{"formula": "Ta5Nb3", "sg": "No. 123", "case": "-0.75% biaxial strain in the (001) plane", "xc": "SevenNet-l3i5 (machine-learned potential)", "volume [A^3/atom]": 18.2}
{"formula": "NbInF3", "sg": "No. 221", "xc": "HSE06", "remark": "doubtful: a missing or small moment may come from starting with too little spin, or none", "calculated bandgap [eV]": 0.00}
{"formula": "Pt2B", "sg": "No. 58", "case": "at 16 GPa", "xc": "HSE06", "density of states within about 0.2 eV of the Fermi energy [states/eV per atom]": 0.161}
{"formula": "Cu2SnTe3", "sg": "Imm2", "xc": "r2SCAN", "unit-cell edge length a [Å]": 4.362, "unit cell dimension b [Å]": 12.98, "c [Å]": 6.081, "density [g/cm^3]": 6.061, "average nearest-neighbor distance [Å]": 2.610, "experiment": "a = 4.274, b = 12.833 Å (powder XRD, on the paper's own axes); Cu2SnTe3 (cubic, F-43m): density = 6.28 g/cm³ (calculated from X-ray cell)"}
{"formula": "PdIn5", "sg": "No. 123", "xc": "PBEsol", "density of states within about 0.2 eV of the Fermi energy [states/eV per atom]": 0.381}
{"formula": "InSbS2", "sg": "R3m", "case": "-0.75% biaxial strain in the (0001) plane", "xc": "r2SCAN", "calculated bandgap [eV]": 0.50}
{"formula": "TiWCo5Pt", "sg": "No. 25", "xc": "PET-OMat-S (machine-learned potential)", "lowest zone-centre optic mode frequency (negative when imaginary) [cm-1]": 112.3}
{"formula": "InSb", "sg": "No. 53", "xc": "AM05", "remark": "doubtful: it includes the strain energy of another functional's geometry", "formation enthalpy [eV/atom]": 0.08, "experiment": "InSb (F-43m): formation enthalpy = -30.5 kJ/mol"}
{"formula": "Ni3Co4Pt3", "sg": "No. 156", "xc": "PBEsol", "formation enthalpy [eV/atom]": 0.04}
{"formula": "Ni2AgCu2", "sg": "No. 107", "xc": "PET-OMat-S (machine-learned potential)", "volume [A^3/atom]": 12.5}
{"formula": "FePdS2", "sg": "No. 187", "xc": "HSE06", "transverse wave speed cT in a polycrystalline solid [km s⁻¹]": 2.384, "Debye temperature ΘD from the average sound velocity [K]": 308.8}
{"formula": "HfTa2TiO8", "sg": "P2/m", "case": "at 7.5 GPa", "xc": "TASK", "density of states within about 0.4 eV of the Fermi energy [states/eV per atom]": 0.230, "spin polarization around the Fermi energy [%]": 95.05, "maximum local spin moment [μ_B]": 0.975}
{"formula": "Na3Mn2BiO6", "sg": "No. 5", "xc": "PBEsol", "volume [A^3/atom]": 12.2}
{"formula": "C7H4Br2O", "sg": "No. 11", "case": "-1.5% biaxial strain in the (010) plane", "xc": "r²SCAN+D3(BJ)", "hole effective mass mh* harmonically averaged over directions [m_e]": 1.228, "strain-induced change in total energy [meV/atom]": 0.641, "direction-averaged in-plane stress σip (positive for tension) [GPa]": -0.558}
{"formula": "CsLuCdSe3", "sg": "No. 63", "xc": "SCAN", "volume [A^3/atom]": 30.9}
{"formula": "C14H4S12", "sg": "P-1", "xc": "rVV10", "remark": "without LO-TO splitting", "ω_max(Γ) [cm-1]": 3090}